DFT results

With r2SCAN+rVV10, we obtain for a two-dimensional (2D) nanosheet of TaS2 (bilayer, one layer rotated by 180°, S directly above S) a theoretical band gap Eg of 0.00 eV.
With r2SCAN, we obtain for TaW3 (R-3m) a volume of 16.3 Å³ per atom.
Calculations on TiW2 (Fmmm) with PBE yield an enthalpy of formation of -0.02 eV atom⁻¹.
Calculations on a sheet of BiSbSe3 with HSE06 yield a theoretical minimum direct band gap of 1.492 eV.
Calculations on FeCoSb2PS (Pm) (SL with (m, n) = (1, 1)) with PBEsol yield an avg. distance from Co to its 6 NNs of 2.380 Å and an avg. distance from Fe to its 6 NNs of 2.380 Å.
Calculations on Pb4MnFeSe4Te2 (P3m1) (SL with (m, n) = (1, 1)) with WC yield a total magnetic moment per atom of 0.75 μB per atom.
Calculations on Heusler Cu2MnIn with LDA yield a total magnetic moment per atom of 0.90 μB per atom. Experiment gives it a saturation moment per atom of 0.988 μB (L2_1).
With PBEsol, we obtain for CrNiAs (Pmm2) a volume of 12.9 Å³ per atom. When CrNiAs (P-62m) is measured, the volume is 13.09 Å³/atom (diffraction).